Simulation summary

r²SCAN+D3(BJ)-ATM+SOC gives a (100) slab of N4 Ta1 Ti4 (space group I4/m) (13.3 Å slab) (remark: doubtful: it includes the strain energy of another functional's geometry) a γ_surf of 2.74 J/m².
DFT (PBEsol) gives Ru5Rh3Co4 (space group P3m1) a formation enthalpy of 0.07 eV/atom.
r2SCAN meta-GGA predicts that a (110) slab of Al2 Au8 Y1 (space group C2/m) (12.1 Å slab) has a mean density of states in a window of roughly ±0.2 eV centred on EF of 0.326 states/eV per atom.
SevenNet-l3i5 (machine-learned potential) predicts that F substituting for O (site 8 of 9) in Al2O3 (space group Pm) (1 in 18) has a substitution energy of 1.86 eV.
r2SCAN meta-GGA predicts that a neutral strontium vacancy defect (Vac_Sr) (site 3 of 3) in Bi3 O1 Sr5 (space group Fmmm) (periodic cell with 36 atoms) has a mean density of states in a window of roughly ±0.4 eV centred on EF of 0.199 states/eV per atom.
r2SCAN meta-GGA predicts that Ag2 Au5 Pd2 (space group C2/m) has a formation enthalpy of -0.11 eV/atom.
LDA+U predicts that an iron atom occupying a vanadium lattice site (Fe_V) in zircon-type scandium vanadate (space group I41/amd) (25% Fe doping) has a calculated largest energy gap near the Fermi level of 0.732 eV and a calculated energy of the lowest unoccupied state relative to the highest occupied state of 0.732 eV. When undoped ScVO4 (I41/amd) is measured, the optical gap is 3.49 eV (77 K, lowest band of the luminescence excitation spectrum).
PET-MAD-S 1.6 (machine-learned potential) predicts that a (010) slab of Cd2 Mg1 S5 Zn2 (space group Cm) (3.9 Å slab) has a γ_surf of 0.43 J/m².
EV93 predicts that the (110) surface of Cs2AgFeCl6 (space group Fm-3m) (14.3 Å film) (remark: not the ground state) has a total magnetic moment per atom of 0.50 μB per atom.
DFT-LDA predicts that an indium atom occupying a zinc lattice site (In_Zn) (site 1 of 3) in Cd2 Hg1 S6 Zn3 (space group P3m1) (1/12 substitution) (remark: doubtful) has a total spin magnetic moment of the cell of 0.326 μ_B and a maximum spin magnetic moment on a single atom of 0.070 μ_B.
DFT (PBEsol) gives Al7 As1 P4 Sb2 (space group P1) a formation enthalpy of -0.39 eV/atom.
PET-OMAD-S (machine-learned potential) gives the (101) surface of La3W2N6 (space group I4/mmm) (11.7 Å film) a γ_surf of 0.96 J/m².
r2SCAN meta-GGA gives the neutral lead self-interstitial (Pb_i) in Co1 Ir1 O6 Pb1 (space group P312) (periodic cell with 27 atoms) a maximum change in position of a host atom of 2.803 Å.
PET-MAD-S 1.6 (machine-learned potential) gives C1 Ge5 Sn2 (space group Cmm2) a volume per atom of 22.3 Å³ per atom.
HSE06 hybrid DFT gives a zirconium atom occupying a titanium lattice site (Zr_Ti) in In1 N1 Ti3 (space group Pm-3m) (4.17% Zr doping) a calculated energy of the lowest unoccupied state relative to the highest occupied state of 0.000 eV.
r2SCAN meta-GGA gives a neutral iron-on-nickel antisite (Fe_Ni) in Fe3 Mn3 Ni1 Pt1 (space group P4mm) (periodic cell with 32 atoms) a mean density of states in a window of roughly ±0.4 eV centred on EF of 0.659 states/eV per atom and an electron spin polarization in an energy window around EF of -54.38 %.
SevenNet-l3i5 (machine-learned potential) predicts that Co2 Fe2 Ni2 Pd1 (space group Pm) has a transverse elastic wave velocity in the polycrystal of 2.608 km/s and a ΘD (elastic) of 377.7 K.
SCAN+rVV10 gives Al3 Ga5 N4 P4 (space group R3m) a calculated energy of the lowest unoccupied state relative to the highest occupied state of 0.000 eV.
HSE06 hybrid DFT gives Mo2 S3 Se5 Sn2 (space group Pm) (remark: doubtful: it includes the strain energy of another functional's geometry) a formation enthalpy of -0.26 eV/atom.
PBEsol+SOC gives a substitutional antimony dopant (Sb_Ni) in nickel (Ni) (space group Fm-3m) (1/27 substitution) a mean density of states in a window of roughly ±0.4 eV centred on EF of 1.523 states/eV per atom, a maximum spin magnetic moment on a single atom of 0.628 μ_B and a maximum absolute site-resolved orbital moment m_orb of 0.049 μ_B.
DFT (PBEsol) predicts that a (010) slab of B4 W1 Y1 (space group Pbam) (11.6 Å slab) has a work function of 4.40 eV.
DFT (PBEsol) gives a (110) slab of Nb1 Ru3 Ti2 (space group P4/mmm) (8.7 Å slab) a work function of 4.59 eV.
MACE-MPA-0 (machine-learned potential) predicts that Al2 Mg1 Pd2 (space group P-1) has a volume per atom of 16.4 Å³ per atom.
DFT (PBEsol) gives Pd8 Pt1 Sn2 (space group Immm) a lowest Γ-point phonon frequency excluding acoustic modes (imaginary reported as negative) of 61.29 cm^-1.
DFT (PBEsol) predicts that As2 Au4 Ba1 (space group C2/m) has a calculated energy band gap of 0.00 eV.
DFT (PBEsol) predicts that a (11-20) slab of As2 Cs4 Zn1 (space group R-3m) (12.3 Å slab) has a γ_surf of 0.22 J/m².
PET-OMat-S (machine-learned potential) gives Lu substituting for Sn in L12 Pt3Sn (space group Pm-3m) (1 in 8) a substitution energy of -2.85 eV.
r2SCAN meta-GGA predicts that a zinc atom occupying a thallium lattice site (Zn_Tl) in Cl6 Re1 Tl2 (space group Fm-3m) (1/8 substitution) (remark: not the ground state; doubtful) has a total spin magnetic moment of the cell of 11 μ_B and a maximum spin magnetic moment on a single atom of 2.004 μ_B.
r2SCAN meta-GGA gives an antimony atom occupying a platinum lattice site (Sb_Pt) in Ca1 O4 Pt2 (space group P42/mmc) (1/8 substitution) (remark: doubtful) a substitution energy of -2.17 eV.
HSE06 hybrid DFT gives Au2 Y1 (space group I4/mmm) (remark: doubtful: it includes the strain energy of another functional's geometry) a formation enthalpy of -0.90 eV/atom. Experimentally, it has a formation enthalpy of -253.8 kJ/mol (high-temperature direct synthesis calorimetry).
DFT (PBEsol) predicts that a tellurium atom occupying a bromine lattice site (Te_Br) in a sheet of scandium bromide (ScBr3) (1/24 substitution) has an E_vac − E_CBM of 5.70 eV.
HSE06 hybrid DFT predicts that a (010) slab of C2 O1 Ti3 (space group C2/m) (9.1 Å slab) (remark: doubtful: it includes the strain energy of another functional's geometry) has a γ_surf of 2.62 J/m².